Simulation summary

Crystal & Symmetry & System & Theory & Remark & Result & expt. \\
\hline
MnO & #166 & neutral native oxygen interstitial, 28-atom host supercell & r²SCAN & - & net spin moment of the cell 2 μB; largest spin moment on one atom 4.449 μB & - \\
LuNi2B2C & I4/mmm & - & MACE-MPA-0 (machine-learned potential) & - & volume 10.5 Å³ per atom & - \\
hafnon (HfSiO4) & - & (1 1 0)-oriented surface, 7.0 Å thick film & LDA & - & electron affinity 3.94 eV & - \\
Al4N3F3(1 0 0) & #5 & 8.1 Å thick film & PBEsol & - & mean distance to the nearest neighbour 1.845 Å; distance between the film's outermost nuclei 7.476 Å; shortest distance between two atoms 1.797 Å & - \\
HgTe & F-43m & (110) surface, 6.9 Å film & PBE & - & ionization potential 4.84 eV & HgTe (F-43m): ionisation energy 5.5 eV (photoelectric threshold) \\
InAlGaSbAs2 & C2 & - & PBEsol & - & volume 26.5 Å³ per atom & - \\
HfGeSi4N8 & #6 & - & GFN1-xTB (tight binding) & - & shear modulus (Hill average) 41.17 GPa; Young's modulus (Hill average) 111.3 GPa; highest zone-centre vibration of the computed cell 984.3 cm⁻¹; Poisson's ratio (Hill average) 0.352; longitudinal speed of sound in a polycrystal 6.231 km/s; transverse speed of sound in a polycrystal 2.981 km/s & - \\
1T-SnSe2 & #164 & ultrathin sheet, 3 ML & PBE+D3(BJ) & - & mean electron mass 0.45 electron masses & - \\
Ge3C & #186 & - & PBE & doubtful & density of states within about 0.4 eV of the Fermi level 0.177 states/eV per atom & - \\
Mg2Cd2SeS3 & Cm & - & PET-OMAD-S (machine-learned potential) & - & energy of formation -0.98 eV per atom & - \\
NiAs-type MgTe(10-10) & - & 7.3 Å thick film & PET-OMat-S (machine-learned potential) & - & surface energy 0.35 J/m² & - \\
AlW2(0 0 1) & #69 & 6.5 Å thick film & PBE & - & computed band gap 0.00 eV & - \\
GeSi2N4 & #122 & neutral vacant silicon site, 28-atom host supercell & PBEsol & - & net spin moment of the cell 4 μB; largest spin moment on one atom 0.248 μB & - \\
Na3AgS2 & #72 & - & HSE06 & - & computed widest gap near the Fermi level 3.332 eV; computed gap between filled and empty levels 3.332 eV & - \\
PdNi & #187 & - & PBEsol & - & elastic constant C12 161.9 GPa; elastic constant C13 153.5 GPa; elastic constant C33 324.5 GPa; elastic constant C44 53.94 GPa; largest spin moment on one atom 0.806 μB; Poisson's ratio (Hill average) 0.359 & - \\
BaSrTa2N2O4 & #121 & - & PBEsol & - & computed band gap 0.39 eV & BaSrTa2N2O4 (alloy, Pm-3m): band gap 1.95 eV (diffuse reflectance) \\